First-principles data

## tetragonal InAl2P3 in I-4m2, +3% uniaxial strain along [001], other dimensions held
DFT-HSE06 results
theoretical bandgap energy: 2.21 eV

## rhombohedral Al3B2P4Sb in R3m
DFT-r2SCAN results
density of states within about 0.2 eV of the Fermi energy: 0.132 states/eV per atom

## tetragonal AlB2P2As in I-4m2, +3% biaxial strain in the (100) plane
PBEsol+D3(BJ)+SOC results
theoretical smallest direct gap: 0.498 eV

## rock-salt NaBr in Fm-3m, +2% uniaxial strain along [110], other dimensions held
GW (G₀W₀@PBE) results
theoretical bandgap energy: 6.65 eV
measured: unstrained NaBr (Fm-3m): band gap = 7.7 eV (single crystal)

## ZrPd3 in Pm-3m
optPBE-vdW results
average volume per atom: 16.5 Å³/atom
measured: ZrPd3 (P63/mmc): volume = 15.74 Å³/atom (diffraction)

## cubic RhPdCuAl in F-43m
mBEEF results
formation energy: -0.71 eV per atom

## monoclinic Cd3In2GaP3Se3 in Cm
PET-OMAD-S (machine-learned potential) results
formation energy: -0.39 eV per atom

## tetragonal CoPt2Ni in P4/mmm
MS0 results
remark: doubtful: the cell isn't fully relaxed
formation energy: -0.22 eV per atom